First-principles data

At the DFT-r2SCAN level, vaterite-type yttrium borate (space group C2/c) shows a bulk elastic modulus of 176 GPa. As measured, it has a bulk modulus of 164 GPa (monoclinic pseudo-vaterite, high-pressure powder XRD).